1. CoGe4Ni (R-3m), +1% uniaxial deformation along [0001], cell otherwise fixed: GGA-PBE N(E) within ~0.2 eV of EF 0.332 states/eV per atom
2. Tl-1201 (Ba2CuO5Tl): GGA-PBE mean atomic volume 16.0 Å³ per atom; vs measured: volume = 15.71 Å³/atom (diffraction)
3. InGaSSe, sheet: MS2 (remark: doubtful) E_vac − E_CBM 4.49 eV
4. In4NSb3 (P-4m2): r²SCAN+D3(BJ) N(E) within ~0.2 eV of EF 0.145 states/eV per atom
5. Cd3SeTe2 (P3m1), P = 1.5 GPa: PET-MAD-S 1.6 (machine-learned potential) (remark: without LO-TO splitting) highest optical phonon frequency at Γ 185 cm^-1
6. LaPb3 (Pm-3m): LDA mean atomic volume 28.1 Å³ per atom; vs measured: volume = 30.16 Å³/atom (diffraction)
7. InNbO7Sr3 (I4mm): GGA-PBEsol calculated density 5.622 g/cm³, mean nearest-neighbour distance 2.121 Å, unit-cell edge length a 4.041 Å, c-axis lattice parameter 21.07 Å, avg. NN distance at the In site (5 neighbors) 2.056 Å
8. ordered W0.75Mo0.25S2 (Imm2), -3% strain applied along the [100] axis: optB88-vdW mean atomic volume 18.0 Å³ per atom
9. CdMnS2 (Cm): GGA-PBE maximum spin magnetic moment on a single atom 4.012 μ_B
10. SrV4O11 (R-3m): PBE+U unit-cell edge length a 5.455 Å, c-axis lattice parameter 26.51 Å
11. AlIn5P6 (Cm), -1% strain applied along the [001] axis: PBE+D3 calculated direct band gap 0.995 eV
12. O10Ta3V (Pm): LDA mean atomic volume 13.0 Å³ per atom
13. AlInO3 (R3m), (11-20) plane strained biaxially by -3%: WC (remark: doubtful) reciprocal of the direction-averaged inverse hole effective mass 1.573 mₑ
14. CdLi2Se4Si (I-4), (001) plane strained biaxially by +1.2%: GGA-PBEsol strain perpendicular to the (001) plane -1.660 %
15. Pb4S3Se (R-3m): GGA-PBEsol unit-cell edge length a 4.205 Å, c-axis lattice parameter 41.19 Å, calculated density 7.929 g/cm³, mean nearest-neighbour distance 2.963 Å, smallest first-neighbour distance of selenium 3.031 Å, maximum first-shell bond length around selenium 3.031 Å
16. AlBi2O6Ru (Pmm2), at the lattice parameters of Bi2RuFeO6: r²SCAN magnetic moment per atom 0.04 Bohr magnetons per atom
17. Mo2Se6Te2TiW (Cm), (100) plane strained biaxially by +1%: PBE+D3(BJ) unit-cell edge length a 26.43 Å, unit-cell edge length b 3.370 Å, c-axis lattice parameter 5.909 Å, calculated density 7.459 g/cm³, mean nearest-neighbour distance 2.566 Å, smallest first-neighbour distance of tungsten 2.536 Å
18. BHf2O (R-3m): TPSS N(E) within ~0.2 eV of EF 0.303 states/eV per atom, ⟨vF⟩ 6.565 10⁵ m/s
19. Te-I, P = 3 GPa: PBE+D3(BJ) (remark: without LO-TO splitting) highest optical phonon frequency at Γ 129 cm^-1; vs measured: Te (P3121) at ambient pressure: highest zone-centre phonon = 141.2 cm⁻¹ (powder, Raman)
20. B4 MgS: r²SCAN calculated direct band gap 4.148 eV
21. ordered Si0.25Ge0.75O2 (C2), +3% strain applied along the [100] axis: optB88-vdW electron band mass 0.50 mₑ
22. BaO6PbZr2 (Pmm2), +3% strain applied along the [001] axis: rVV10 strain energy 5.622 meV/atom, uniaxial stress (+ tensile, − compressive) 3.578 GPa
23. Co2Ni3Pd (P3m1): GGA-PBEsol formation enthalpy 0.07 eV atom⁻¹
24. Ag2HgSiO4 (Pc), +1.6% uniaxial strain along [010]: GGA-PBEsol mean atomic volume 14.0 Å³ per atom